DFT results

Crystal & Symmetry & observed & Theory & Remark & Result \\
\hline
SiHBr₃·H₂O & P1 & - & r2SCAN+D4 & - & magnetic moment 0.00 μB/atom \\
Sc₂NiSi₂ & P4/mbm & - & DFT (PBE) & - & magnetic moment 0.00 μB/atom \\
CsTlF₂ & R3̄m & - & r2SCAN+rVV10 & - & magnetic moment 0.00 μB/atom \\
NbOsAs & Pnma & - & DFT (PBE) & - & magnetic moment 0.00 μB/atom \\
NH₄PBr₄ & C2/m & - & r2SCAN+D4 & - & ΔHf -0.49 eV atom⁻¹ \\
LiCrGe₂O₆ & C2/c & LiCrGe2O6 (monoclinic pyroxene, low-temperature, P21/c): ordered moment 2.33 μB (powder, for Cr, neutron diffraction) & DFT (r2SCAN) & the magnetic order is undecided & max. atomic moment 2.36 Bohr magnetons; magnetic polarization J 0.31 T; energy by which FM order is favored over the best competing order 0.0 meV per magnetic atom \\
Li₃LuRh₄ & Cmmm & - & DFT (r2SCAN) & - & crystallographic density Dx 9.01 g/cm³; cohesive energy per atom 4.06 eV atom⁻¹; density of states at the Fermi level 0.80 per eV per atom \\
Tl₂AuCrF₆ & Fm3̄m & - & r2SCAN+U & - & computed min. direct gap 1.80 eV \\
CsCuSCl₅ & C2/c & - & r2SCAN+rVV10 & - & atomic volume 27.1 Å³ per atom \\
KNaCu₂O₄ & P2₁/m & - & r2SCAN+rVV10 & - & atomic volume 14.7 Å³ per atom \\
CsInBr₄ & I4₁/a & - & r2SCAN+rVV10 & - & ΔHf -1.37 eV atom⁻¹ \\
GdRhSnH2 & P63/mmc & - & DFT (r2SCAN) & - & magnetic moment 1.50 μB/atom \\